orthorhombic Ta5Ga6 (space group No. 65), P = 10 GPa
functional: PBEsol
mean atomic volume: 15.3 Å3/atom

monoclinic CdHgZn2S4 (space group No. 5)
functional: HSE06
mean atomic volume: 22.6 Å3/atom

hexagonal RbKNaBi (space group No. 186)
functional: rSCAN
mean atomic volume: 42.1 Å3/atom

NbWMo4 (space group Cmmm)
functional: HISS
mean atomic volume: 15.7 Å3/atom

tetragonal MgPt2Ni (space group No. 123), nonmagnetic calculation
functional: r2SCAN
mean atomic volume: 14.0 Å3/atom

Si (space group C2/m), +1.2% biaxial strain in the (010) plane
functional: Stillinger-Weber (force field)
mean atomic volume: 21.4 Å3/atom
expt.: unstrained Si (Fd-3m): volume 20.02 Å³/atom (298 K, diffraction)

tetragonal MgPbHg2Te4 (space group No. 121)
functional: HSE06
mean atomic volume: 37.9 Å3/atom

LaTiPt2Ge2 (space group P-3m1)
functional: r2SCAN
mean atomic volume: 19.2 Å3/atom